DFT results

At the GGA-PBE level, substitutional Zr on the Ca site in tetragonal GaCaN (P4/nmm, #129) (1 out of 8) (remark: doubtful) shows an average DOS within approximately ±0.4 eV of the Fermi level of 0.114 states/eV per atom.
At the EAM (force field) level, monoclinic WTa(010) (P2/m, #10) (thickness t = 20.4 Å) shows a surface energy γ of 2.26 J m⁻².
At the PET-OMAD-S (machine-learned potential) level, alpha-ThSi2-type LaSi$_2$(100) (thickness t = 10.7 Å) shows a surface energy γ of 0.79 J m⁻².
At the GGA-PBEsol level, a neutral Ge-on-Si antisite in MoGeSi (I4mm) (27-atom cell) shows an average DOS within approximately ±0.4 eV of the Fermi level of 0.183 states/eV per atom.
At the HSE06@PBE level, an ultrathin sheet of monoclinic HfSSe (Cm, #8) (2-layer-thick film) shows a valence band maximum below the vacuum level of 6.25 eV.
At the SevenNet-l3i5 (machine-learned potential) level, substitutional B on the N site in rhombohedral Ti$_2$CN (R$\bar{3}$m, #166) (1 out of 7) shows a substitution energy E$_{sub}$ of 2.77 eV.
At the CHGNet 0.3.0 (machine-learned potential) level, Ca2VN3 (C2/c) shows an atomic volume of 14.3 A^3/atom. In the lab, it shows a volume of 14.09 Å³/atom (293 K, diffraction).
At the r²SCAN+rVV10 level, substitutional Sn on the Ga site in trigonal ordered In$_{0.75}$Ga$_{0.25}$Se (P3m1, #156) (1 out of 4) (remark: doubtful: the moment doesn't fit the electron count, so bands are partly filled on this k-mesh) shows a net spin magnetisation per cell of 0.556 Bohr magnetons and a largest atomic spin magnetic moment of 0.086 Bohr magnetons.